r2SCAN+rVV10 predicts that the (20-1) facet of Zn2Be8Se7S3 in P1 has a surface energy γ of 0.70 J m⁻².
hybrid DFT (HSE06) gives Ca5Mg4N6 in C2/m a theoretical direct band gap of 3.07 eV.
DFT (r2SCAN) predicts that BaTbCuTeS2 in Pnma has a mean atomic volume of 25.5 Å³/atom.
DFT (r2SCAN) gives the (32-51) facet of V3Re3OsGe in R-3m a surface energy γ of 3.11 J m⁻².
r2SCAN+rVV10 gives Pb3Er8Bi5Te24 in Cm a formation energy from the elements of -0.93 eV per atom.
an estimate of Ce³⁺'s light (PBEsol ΔSCF and a learned potential's force constants) gives Cs2RbLuH6 in I4/m an estimated ΔE_Stokes(Ce³⁺) of 0.41 eV and a predicted full width at half maximum of each of the two Ce³⁺ emission sub-bands at 300 K of 379 meV.
DFT (r2SCAN) gives Ca4NbO4 in I4/mmm a mean atomic volume of 14.4 Å³/atom.
hybrid DFT (HSE06) gives AlIrBr6 in C2 a theoretical energy gap of 3.21 eV.
DFT (r2SCAN) predicts that the (010) facet of Bi2Zr5O13 in P21/c has an IP of 5.69 eV.
hybrid DFT (HSE06) predicts that NaLiAl2Te4 in I-4 has a theoretical direct band gap of 3.22 eV and a theoretical band gap including spin-orbit coupling of 3.00 eV.
DFT (r2SCAN) predicts that interstitial O in Ti13Nb3As12 in R3 has an O–host binding energy for a single guest atom of 2.03 eV, an effective volume of one added oxygen atom of 12.0 Å^3 and a change in total magnetic moment of the cell on adding one O atom of 2.27 Bohr magnetons.
hybrid DFT (HSE06) predicts that In5As4P in P21 has a theoretical energy gap of 0.60 eV.